Simulation summary

compound, symmetry, case, observed, theory, remark, result
B2 FeCo, Pm-3m, -, -, LDA, doubtful: it includes the strain energy of another functional's geometry, formation enthalpy 0.02 eV atom⁻¹
Zn3Bi2S2Cl8, C2/m, (001) plane strained biaxially by -1%, -, PBE+D3(BJ), -, distance from bismuth to the furthest atom in its first coordination sphere 3.063 Å; strain perpendicular to the (001) plane 0.902 %
ordered In0.5GaAl0.5O3, R3, -, -, revTPSS, -, me* 0.23 mₑ
La2FeScO6, P4/mmm, -, -, PBEsol, -, net magnetic moment μ 0.23 μB/atom
ordered Al0.75Ga0.25P, P-43m, under uniaxial strain of +0.75% in the [001] direction, -, HSE06@PBE, -, theoretical band gap 2.28 eV
BiInO3, Pnma, +3% biaxial strain in the (001) plane, unstrained BiInO3 (Pnma): volume = 13.99 Å³/atom (diffraction), PBE+D3, -, atomic volume 14.7 Å³/atom
FeCo4Ni, P3m1, -, -, EAM (force field), -, softest optical mode frequency at q = 0 (negative if unstable) 62.55 1/cm
YGaN2, R-3m, -, -, optB86b-vdW, -, hole eff. mass (directional harmonic avg.) 0.697 mₑ
ZrSnS3Se, P3m1, -1.5% uniaxial strain along [1-100], -, PET-OMat-S+D3(BJ) (machine-learned potential), -, energy relative to the unstrained structure 1.879 meV atom⁻¹; uniaxial normal stress (compression negative) -1.750 GPa
TiNb2TaC4, P2/m, (010) plane strained biaxially by +1.6%, -, PBE, -, density of states within about 0.2 eV of the Fermi energy 0.350 states/eV per atom; energy relative to the unstrained structure 10.20 meV atom⁻¹; mean biaxial stress (tension positive) 9.477 GPa
Sr3Ni2O5, Cm, -, -, r2SCAN, -, largest single-site spin moment (m_max) 0.950 μ_B
Hf4CN3, C2/m, "initial structure: C2/m, variant 2", -, PBE, -, atomic volume 11.8 Å³/atom
Sr2ZrTaO6, P4/mmm, -, -, PET-OMat-S (machine-learned potential), -, B0 164 GPa
ordered Ba0.5Sr0.5ZrO3, Amm2, -, -, PBEsol, -, softest optical mode frequency at q = 0 (negative if unstable) -29.47 1/cm
MoNbSe4, Cmmm, -, -, PBE, -, density of states within about 0.2 eV of the Fermi energy 0.771 states/eV per atom
TiCo, Pm-3m, -, "Debye temperature = 400 K (from elastic constants, quoted from Siethoff)", EAM (force field), not the ground state, longitudinal sound velocity vl (polycrystalline) 5.199 km/s; S-wave velocity of the polycrystalline material 2.190 km/s; Debye temperature (elastic) 304.6 K
Pb5STe4, I4/mmm, -0.75% biaxial strain in the (001) plane, -, PET-OMat-S (machine-learned potential), -, energy relative to the unstrained structure 1.268 meV atom⁻¹; mean biaxial stress (tension positive) -0.814 GPa
Ge2PBr, -, "2D form, ε_biax = -2% in plane", -, HSEsol, -, CBM depth below vacuum 4.11 eV
Fe3GaB, Pm-3m, spins antiparallel between neighbouring (111) planes, -, PBEsol, -, atomic volume 10.9 Å³/atom
AgCrSeTe, R3m, "+3% biaxial strain in the (0001) plane, other dimensions held", -, MS2, -, net magnetic moment μ 0.75 μB/atom
InP, -, -, "Poisson's ratio = 0.36, Knoop hardness = 535 kgf/mm² (sphalerite, H15 load), longitudinal speed of sound = 4.99 km/s, transverse speed of sound = 3.103 km/s (zincblende, 300 K, one of two shear modes), Debye temperature = 321 K (zincblende, 300 K)", r2SCAN, -, Poisson's ratio νH in the Hill approximation 0.280; empirical Vickers hardness estimate 5.261 GPa; longitudinal sound velocity vl (polycrystalline) 4.926 km/s; S-wave velocity of the polycrystalline material 2.722 km/s; Debye temperature (elastic) 305.8 K
HfSiO4, P2, sheared by +3% between the [001] and [010] axes, -, HSE06@PBE, -, theoretical min. direct gap 6.478 eV
ordered HfSn0.5Si0.5O4, I-4m2, (001) plane strained biaxially by -1.5%, -, PBE, -, softest optical mode frequency at q = 0 (negative if unstable) -36.44 1/cm; average high-frequency dielectric constant 4.309; directionally averaged long-wavelength refractive index 2.076; signed birefringence (nε − nω) 0.121
YMg3Si2, P6/mmm, at 1.5 GPa, -, LDA, -, density of states within about 0.2 eV of the Fermi energy 0.445 states/eV per atom